DFT results

Task: estimate the GGA-PBE result for α-nickel sulphide(101̄0) [P6₃/mmc] (d_slab = 8.8 Å).
Answer: work function 5.16 eV

Task: estimate the PET-MAD-S 1.6 (machine-learned potential) result for CaCd3Si [P4/nmm].
Answer: Voigt–Reuss–Hill shear modulus 18.58 GPa, VRH Young's modulus 49.87 GPa, elastic stiffness constant C11 75.52 GPa, elastic stiffness constant C12 39.69 GPa, elastic stiffness constant C13 36.25 GPa and elastic stiffness constant C33 101.1 GPa

Task: estimate the PBE+U result for cubic Fe₂GaO₄ [Fd3̄m].
Answer: average DOS within approximately ±0.4 eV of the Fermi level 0.320 states/eV per atom, degree of spin polarisation around EF -100 % and largest single-site spin moment (m_max) 4.147 μB

Q: What does DFT-LDA give for a neutral Mg antisite on the Ti site (Mg_Ti) in rhombohedral Mg₂TiGeO₆ [R3] (40-atom host supercell, chemical potentials taken from the elemental phases) (remark: doubtful: it includes the strain energy of another functional's geometry)?
A: The formation energy E_f is 7.08 eV.

Task: estimate the DFT-LDA result for a Cd-on-Sc substitution (Cd_Sc) in rhombohedral ScGaZnO₄ [R3m] (on 1 of 4 sublattice sites) (remark: doubtful: it includes the strain energy of another functional's geometry).
Answer: substitution energy 8.15 eV

In experiments on FeAl (Pm-3m), the ordered moment is 0 μB (for Fe).
Q: What does r2SCAN meta-GGA give for cubic iron monoaluminide [Pm3̄m]?
A: The average DOS within approximately ±0.2 eV of the Fermi level is 1.018 states/eV per atom, the Fermi-surface average of vF is 3.205 10⁵ m/s, the degree of spin polarisation around EF is -81.94 % and the largest single-site spin moment (m_max) is 0.860 μB.

Task: estimate the GGA-PBE result for a Sc-on-Sr substitution (Sc_Sr) in tetragonal PbSrTi₂O₆ [P4mm] (on 1 of 4 sublattice sites).
Answer: lattice parameter a 3.894 angstrom, c 8.601 angstrom, doped-site bond distance d_avg, averaged over the 12 nearest neighbours 2.703 angstrom and change in average atomic volume 3.289 %

Experimentally, RhTe2 (Pa-3) has a volume of 22.27 Å³/atom (diffraction).
Task: estimate the GGA-PBEsol result for orthorhombic rhodium ditelluride [Pnnm].
Answer: atomic volume 23.7 A^3/atom

Q: What does HSE06 hybrid DFT give for a neutral vacant S site (Va_S) in rocksalt lead monosulfide (32-atom supercell)?
A: The net spin magnetization integrated over the cell is 0.000 μB and the largest single-site spin moment (m_max) is 0.000 μB.

Task: estimate the r2SCAN meta-GGA result for cubic AgPb(110) [Pm3̄m] (d_slab = 12.9 Å) (remark: doubtful: it includes the strain energy of another functional's geometry).
Answer: surface energy 0.48 J/m^2

Q: What does PET-OMAD-S (machine-learned potential) give for rhombohedral thallium bismuth disulfide(112̄0) [R3̄m] (d_slab = 6.1 Å)?
A: The surface energy is 0.63 J/m^2.

Q: What does GGA-PBE give for hexagonal Ge₃Sn₃P₈ [P6̄]?
A: The atomic volume is 27.1 A^3/atom.

Task: estimate the HSE06@PBE result for a sheet of Bi3SbSe2Te4 [Pm] (2 layers).
Answer: computed band gap 0.75 eV

Q: What does r²SCAN+D3(BJ) give for tetragonal Zn₅S₄Te(100) [I4̄m2] (d_slab = 5.9 Å) (remark: doubtful: the cells may differ in a second way, such as a distortion that only some of them made, so their differences needn't come from the stated change)?
A: The computed minimum direct energy gap is 1.848 eV.

Q: What does PET-OMat-S (machine-learned potential) give for hexagonal Zn₂SSe(101̄0) [P6₃mc] (d_slab = 10.1 Å)?
A: The surface energy is 0.40 J/m^2.

Q: What does GGA-PBE give for rhombohedral VCr₃Te₆ [R3̄]?
A: The total magnetic moment per atom is 1.10 μB per atom.

Q: What does GGA-PBE give for monoclinic GeSi₄(100) [C2/m] (16.9-Å-thick slab passivated with hydrogen)?
A: The electron affinity (EA) is 3.76 eV.

Q: What does PBE+D3(BJ) give for a nanosheet of rhombohedral tantalum disulphide [R3̄m] (4-layer-thick film)?
A: The mean nearest-neighbour distance is 2.467 angstrom, the separation of the outermost nuclei along the surface normal is 20.91 angstrom and the mean interlayer distance is 5.939 angstrom.

Q: What does GGA-PBE give for a Sc-on-Ti substitution (Sc_Ti) in orthorhombic TiAl₂ [Cmmm] (on 1 of 12 sublattice sites)?
A: The lattice parameter a is 3.953 angstrom, the b lattice parameter is 12.20 angstrom, the c is 4.014 angstrom, the doped-site bond distance d_avg, averaged over the 12 nearest neighbours is 2.880 angstrom and the change in average atomic volume is 1.090 %.

Q: What does GGA-PBEsol give for tetragonal NbRh [P4/mmm]?
A: The average DOS within approximately ±0.2 eV of the Fermi level is 0.810 states/eV per atom and the Fermi-surface average of vF is 6.131 10⁵ m/s.

Task: estimate the GGA-PBE result for a thin (112̄0)-oriented layer of InGaN₂ (≈8-Å-thick layer with the outermost In substituted by Al, indices in the ordered crystal's lattice basis).
Answer: ionization potential 5.62 eV

In experiments on bulk Ti3Al (P63/mmc), the band gap is 0 eV (metallic, no gap).
Task: estimate the GGA-PBEsol result for hexagonal trititanium aluminide(0001) [P6₃/mmc] (d_slab = 9.2 Å).
Answer: computed band gap 0.00 eV

Task: estimate the MACE-MPA-0 (machine-learned potential) result for the (11-20) surface of HfZrCN [R3m] (4.9 Å film).
Answer: surface energy 3.00 J/m^2

Task: estimate the r²SCAN+rVV10 result for monoclinic Ni₂Cu₃(100) [C2/m] (d_slab = 10.8 Å).
Answer: work function 4.89 eV